Crystal, Space group, Case, Method, Result, expt.
orthorhombic TiVNi, "Cmcm, orthorhombic", -, DFT (r2SCAN), net magnetization 0.36 μ_B/atom, -
tetragonal YB₂C₂, "P4/mbm, tetragonal", (0 0 1) facet, DFT (r2SCAN), workfunction 2.90 eV, -
hexagonal CrNiP₂, "P6₃/mmc, hexagonal", -, DFT (r2SCAN), maximum magnetic moment on an individual atom 1.21 Bohr magnetons; μ_0M 0.00 T; Fermi-level spin polarization magnitude 0.0 %; min(E_non-FM) − E_FM -17 meV per magnetic atom, -
monoclinic LuHfTaO₆, "Cc, monoclinic", -, DFT (r2SCAN), crystal density 9.98 g/cc; E_hull (compound itself excluded from the hull) 35 meV per atom; cohesion energy 7.55 eV atom⁻¹, -
Ba3Nb2O8, C2/c, -, hybrid DFT (HSE06), calculated energy band gap 6.21 eV, -
triclinic Mn₆Ge₁₁O₂₈, "P1̄, triclinic", -, r2SCAN+U+rVV10, crystal density 5.43 g/cc; E_hull (compound itself excluded from the hull) 34 meV per atom, -
triclinic NaMo₂O₄, "P1̄, triclinic", -, r2SCAN+rVV10, crystal density 5.49 g/cc; E_hull (compound itself excluded from the hull) 37 meV per atom; cohesion energy 5.55 eV atom⁻¹, -
orthorhombic Li₂CoCrO₄, "Imma, orthorhombic", -, r2SCAN+U, net magnetization 0.00 μ_B/atom, -
NaCuSe, P4/nmm, -, DFT-PBE, volume per atom 19.3 Å³/atom, volume = 19.11 Å³/atom (diffraction)
orthorhombic potassium nitrate (KNO₃), "Pmmn, orthorhombic", -, DFT-PBE, volume per atom 15.3 Å³/atom, "KNO3 (R3m): volume = 15.53 Å³/atom (298 K, diffraction)"
cubic VPtAl, "F4̄3m, cubic", -, hybrid DFT (HSE06), calculated energy band gap 0.83 eV, -
hexagonal Ca₆GaN₅, "P6₃/mcm, hexagonal", -, r2SCANh, "calculated smallest direct band-gap energy E_g,dir 1.77 eV; crystal density 3.05 g/cc; E_hull (compound itself excluded from the hull) -18 meV per atom", -